DFT results

Crystal  Space group  System  Method  Remark  Result  experimental value
Hf2Fe2Ir4CoNi3Ga4  Fmm2  -  DFT-PBEsol  -  unit-cell parameter a 7.912 angstrom; unit cell dimension b 7.922 angstrom; c lattice constant 13.68 angstrom; crystallographic density Dx 13.56 g/cc; average distance from each atom to its closest neighbor 2.552 angstrom  -
Nb3Ta2Mo2  R-3m  -  vdW-DF3-opt1  -  density of states within about 0.2 eV of the Fermi energy 0.945 states/eV per atom  -
ThBi  R-3m  -  HSEsol  -  calculated band-gap energy 0.00 eV  -
C17H13F3O5S  P-1  -  DD-r²SCANH  -  calculated band-gap energy 3.58 eV  -
massicot (PbO)  -  -  HSE06+D3(BJ)  -  calculated band-gap energy 3.01 eV  band gap = 2.7 eV (β-PbO massicot, orthorhombic)
WPtCu  I4mm  -  OFR2  -  density of states within about 0.2 eV of the Fermi energy 0.469 states/eV per atom; Fermi-surface average of vF 4.643 10⁵ m/s  -
TiNi2Pt  P4/mmm  -  DFT-PBEsol  -  K0 232 GPa  -
MnFe2Ni  P4/mmm  -  DFT-r2SCAN  -  density of states within about 0.2 eV of the Fermi energy 0.642 states/eV per atom; Fermi-surface average of vF 3.457 10⁵ m/s; spin polarization near the Fermi level -53.92 %; max. atomic spin moment ms 3.493 μB  -
Li2ThAs2  P-3m1  -  DFT-HSE06  -  unit-cell parameter a 4.285 angstrom; c lattice constant 6.960 angstrom; crystallographic density Dx 5.939 g/cc; average distance from each atom to its closest neighbor 2.723 angstrom  -
CrTi2HfC2N2  Cm  Cm-ordered, unlike-pair fraction 42%  DFT-PBEsol  -  formation energy from the elements -1.15 eV/atom  -
C14H16N2O6  P-1  at 4 GPa  rVV10  doubtful  harmonic mean of the directional hole effective masses 2.473 m0  -
SrMg2NiF8  P2/m  FM configuration  DFT-r2SCAN  -  max. atomic spin moment ms 1.731 μB  -
Cs3SF  Pm-3m  same cell size and shape as Rb3SF  GW (G0W0@r²SCAN)  doubtful: the result may have an error that comes from the set-up or the analysis  median of the optical transition energies 9.734 eV  -
2H-WS2  P63/mmc  shear strain of +3.6% between the [1-100] and [0001] directions  GFN1-xTB (tight binding)  -  E(ε) − E(0) 0.805 meV/atom; τ_shear 0.387 GPa  -
Ag2CdSiSe4  I-42m  -  DFT-r2SCAN  -  harmonic mean of the directional hole effective masses 0.746 m0; G_VRH 14.48 GPa; Young's modulus (Voigt–Reuss–Hill average) 39.93 GPa; elastic tensor component C11 67.89 GPa; elastic tensor component C12 49.30 GPa  -
Sc2In2P3F3  C2  -  evGW0@r²SCAN  -  onset of the high-absorption region (α ≥ 10/μm) 2.436 eV; R(589 nm) 27.55 %; n at 589 nm 3.194; extinction coefficient κ (λ = 589 nm) 0.210; n at 193 nm 1.501; extinction coefficient κ (λ = 193 nm) 1.666  -
CaGaAsO  P63mc  -  DFT-HSE06  -  calculated band-gap energy 2.43 eV  -
CuF3  C2/m  -  r²SCAN+D3(BJ)  -  unit-cell parameter a 5.007 angstrom; unit cell dimension b 8.661 angstrom; c lattice constant 4.689 angstrom; crystallographic density Dx 4.203 g/cc; average distance from each atom to its closest neighbor 1.901 angstrom; lattice angle β of the conventional cell 110.5 °  -
MgCdZnSe3  P63mc  -  MACE-MPA-0 (machine-learned potential)  -  lowest optical-branch frequency at the BZ center (negative for an imaginary mode) 23.14 cm^-1  -
TaMoCo6  I4mm  -  DFT-r2SCAN  -  formation energy from the elements 0.08 eV/atom  -
Na2BePbP2  P3m1  -3% biaxial strain in the (0001) plane, other dimensions held  AK13  -  calculated Eg (direct) 2.282 eV  -
CrMnGe  P63/mmc  -  DFT-PBEsol  -  crystallographic density Dx 8.370 g/cc; average distance from each atom to its closest neighbor 2.392 angstrom; unit-cell parameter a 4.147 angstrom; c lattice constant 4.783 angstrom; mean bond length between the Mn site and its 11 nearest neighbours 2.548 angstrom  -
MoNi4  I4/m  +0.75% axial strain in the [110] direction  DFT-r2SCAN  -  mean atomic volume 11.4 Å³ per atom  unstrained MoNi4 (I4/m): volume = 11.66 Å³/atom (diffraction)
Pb2Al2O5  Immm  -  DFT-HSE06  -  calculated Eg (direct) 3.306 eV  -